compound & symmetry & case & method & remark & theoretical band gap [eV] & experiment \\
\hline
RbTl(BF₄)₂ & R3̄m, No. 166 & - & DFT (r2SCAN) & - & 6.35 & - \\
MgAl₂S₄ & P2₁/m, No. 11 & - & DFT (r2SCAN) & - & 2.87 & MgAl2S4 (Pnma): optical gap 4.33 eV (at 13 K, by optical absorption, on a single crystal) \\
NdNiSn & Pnma, No. 62 & - & DFT (r2SCAN) & 4f levels left out & 0.00 & - \\
Nb₈P₈HS₈ & Cmmm, No. 65 & spin polarisation off & DFT (r2SCAN) & - & 0.00 & - \\
TlZnAsS₃ & Cmce, No. 64 & - & hybrid DFT (HSE06) & - & 2.58 & - \\
AuOF & P2₁/c, No. 14 & - & r2SCAN+D4 & - & 1.19 & - \\
RbKBi₂O₆ & R3̄, No. 148 & - & DFT (r2SCAN) & - & 1.73 & - \\
Ba3MgNb2O9 & P-3m1 & - & DFT (r2SCAN) & - & 3.30 & - \\
Cs2CuSbCl6 & Fm-3m & - & hybrid DFT (HSE06) & - & 1.66 & Cs2CuSbCl6 (double perovskite, Fm-3m): optical gap 1.5 eV (film, 298 K, direct, UV-Vis Tauc plot) \\
LiTiON & P3̄m1, No. 164 & - & hybrid DFT (HSE06) & - & 2.07 & - \\
elpasolite Cs₂NaTbCl₆ & - & - & DFT (r2SCAN) & 4f levels left out & 5.73 & Cs2NaTbCl6 (Fm-3m): optical gap 5.08 eV (nanostructure, UV-vis absorption) \\
AuGaO₂ & P6₃/mmc, No. 194 & - & hybrid DFT (HSE06) & - & 1.07 & - \\
Sc₆WO₁₂ & R3̄, No. 148 & - & hybrid DFT (HSE06) & - & 4.79 & - \\
KNaMg₂H₆ & Fm3̄m, No. 225 & - & hybrid DFT (HSE06) & - & 3.84 & - \\
ThTeCl2 & P21/m & - & hybrid DFT (HSE06) & - & 2.35 & - \\
TlCu₃O₂ & R3̄m, No. 166 & - & hybrid DFT (HSE06) & - & 0.83 & - \\